Computed values

| Crystal | Space group | Case | Functional | Result | measured |
|---|---|---|---|---|---|
| Cs2TlInTe4 | I-42m | - | r2SCAN+rVV10 | V/N 39.2 Å3/atom | - |
| aluminium orthovanadate | Cmcm | non-spin-polarized | r2SCAN | V/N 10.8 Å3/atom | - |
| Cu2CrSnSe4 | Pm | - | r2SCAN | crystal density 5.99 g/cc; formation energy ΔE_cp relative to the most competing phases 103 meV atom⁻¹; cohesive energy 3.48 eV atom⁻¹; DOS at the Fermi level 0.35 per eV per atom | - |
| dipotassium hexafluorostannate | Fm-3m | - | r2SCAN | crystal density 3.45 g/cc; cohesive energy 4.08 eV atom⁻¹ | - |
| NiNbN2 | C2/m | double counting: fixed, kelvin: 600 | PBEsol+DMFT at 600 K with no U on the anions and a fixed double counting, paramagnetic | paramagnetic DMFT band gap 0.0 eV; DMFT mass enhancement 2.7; DMFT-calculated electronic heat capacity coefficient per f.u. 41.4 mJ/(mol K²); largest screened local moment along one axis from paramagnetic DMFT 0.6 Bohr magnetons; maximum DMFT instantaneous local moment √⟨m_z²⟩ 1.55 Bohr magnetons | - |
| KNpO2(PO4) | P4/nmm | - | PBE | calculated energy gap 0.64 eV | - |
| Mg2Ti2NbN5 | I4_1/a | non-spin-polarized | r2SCAN | shear modulus μ 172 GPa; Young's modulus 417 GPa | - |
| CoFe2SiN4 | I-42m | - | r2SCAN | crystal density 5.02 g/cc; formation energy ΔE_cp relative to the most competing phases 58 meV atom⁻¹; cohesive energy 5.14 eV atom⁻¹ | - |
| MnNiP | P-62m | - | LDA | V/N 10.6 Å3/atom | - |
| LiNbO3-type MgTiO3 | R3c | - | r2SCAN | magnetic moment per atom 0.00 Bohr magnetons per atom | - |
| KVTe2 | R-3m | - | PBE | magnetic moment per atom 0.50 Bohr magnetons per atom | - |
| Pt6BeAl | Fm-3m | - | r2SCAN | crystal density 17.50 g/cc; formation energy ΔE_cp relative to the most competing phases 98 meV atom⁻¹; cohesive energy 5.67 eV atom⁻¹; DOS at the Fermi level 0.68 per eV per atom | - |
| CoVO4 | Cmcm | temperature: 1200 | PET-MAD corrected by r2SCAN+U, by classical dynamics at 300 K | linear thermal expansion coefficient at 300 K from molecular dynamics with a DFT-corrected potential 6.8 ppm/K | - |
| CsV2F6 | Imma | - | PBE+U | V/N 16.9 Å3/atom | - |
| strontium diiodide | Pnma | - | r2SCAN | shear modulus μ 8 GPa; Young's modulus 21 GPa | - |
| Fe2O(PO4) | I4_1md | - | PBE0 | heat of formation -2.06 eV atom⁻¹ | - |
| YMn2P2 | I4/mmm | - | a learned potential, which relaxed it where DFT didn't | V (MLIP-relaxed) 14.44 Å3/atom; energy of formation from structural optimisation using only a machine-learning force field -0.942 eV atom⁻¹; E_hull (ML potential only, no DFT relaxation) 120 meV atom⁻¹ | - |
| L12 LiAu3 | - | - | r2SCAN | heat of formation -0.37 eV atom⁻¹ | - |
| CuGe4P3 | R3m | - | PBE | heat of formation -0.04 eV atom⁻¹ | - |
| rock-salt MnO | Fm-3m | - | r2SCAN+U | V/N 11.0 Å3/atom | volume 10.97 Å³/atom (diffraction) |
| NaAuF2 | R-3m | - | r2SCAN+rVV10 | heat of formation -1.89 eV atom⁻¹ | - |
| NaGdSiSe4 | Pnma | - | r2SCAN | magnetic moment per atom 0.00 Bohr magnetons per atom | - |
| RbWN2 | Fd-3m | - | r2SCAN | V/N 20.4 Å3/atom | - |
| FrFeF4 | Pmma | - | r2SCAN+U | V/N 17.2 Å3/atom | - |
| boron fluoride oxide | P4_2/m | - | r2SCAN+rVV10 | heat of formation -2.75 eV atom⁻¹ | B3O3F3 (phase not stated): formation enthalpy -2454 kJ/mol, or -2.826 eV/atom (298.15 K, solution calorimetry) |
| Pr2Mn2O3Se2 | I4/mmm | - | r2SCAN | V/N 17.8 Å3/atom | - |
| TlAlF4 | Cmc21 | - | r2SCAN | heat of formation -3.21 eV atom⁻¹ | - |
| bismuth sesquioxide | Pmc2_1 | non-spin-polarized | r2SCAN | calculated energy gap 2.07 eV | Bi2O3 (δ): band gap 2.75 eV (indirect) |
| Cs2O | Pnma | - | PBE | magnetic moment per atom 0.00 Bohr magnetons per atom | - |
| GdCr2GeSi | I4mm | - | r2SCAN | site magnetic moment (max.) 7.09 Bohr magnetons; modulus of the electron spin polarization P(E_F) 25 %; min(E_non-FM) − E_FM -217 meV per magnetic atom | - |
| NiCoF6 | P2_1/c | - | r2SCAN+U | site magnetic moment (max.) 3.09 Bohr magnetons; magnetisation μ_0M 0.00 T; min(E_non-FM) − E_FM -14 meV per magnetic atom | - |
| CsNiCrCl6 | Cmc2_1 | - | r2SCAN+rVV10 | heat of formation -1.46 eV atom⁻¹ | - |